Simulation summary

rock-salt SrO (Fm-3m) / PBE / unit-cell edge length a 5.196 Å; vs lab value: a = 5.156 Å (cubic)
SrMg3SiN4 (I41/a) / HSE06 / unit-cell edge length a 11.504 Å / c 13.521 Å; vs lab value: a = 11.495, c = 13.512 Å (293 K, diffraction)
Nb2CAs MAX phase / r2SCAN / unit-cell edge length a 3.344 Å / c 11.877 Å; vs lab value: a = 3.31, c = 11.9 Å (MAX phase)
C40 NbSi2 / B3LYP / unit-cell edge length a 4.855 Å / c 6.615 Å; vs lab value: a = 4.797, c = 6.592 Å (diffraction)
AlB2-type ZrB2 (P6/mmm) / B3LYP / unit-cell edge length a 3.170 Å / c 3.581 Å; vs lab value: a = 3.17 Å (AlB2 type)
SrMgSnSe4 (Fdd2, orthorhombic) / PBE / unit-cell edge length a 22.095 Å / b-axis lattice constant 22.320 Å / c 13.546 Å; vs lab value: a = 21.76, b = 21.858, c = 13.406 Å (293 K, diffraction, on the paper's own axes)
honeycomb Na2IrO3 / optB86b-vdW / unit-cell edge length a 5.491 Å / b-axis lattice constant 9.476 Å / c 5.566 Å / crystallographic angle β 109.53 deg; vs lab value: a = 5.43, b = 9.4, c = 5.61 Å (single crystal, single-crystal XRD, on the paper's own axes)
K3B6O10Br (R3m, rhombohedral) / B3LYP / unit-cell edge length a 10.166 Å / c 9.073 Å; vs lab value: a = 10.115, c = 8.859 Å (single crystal)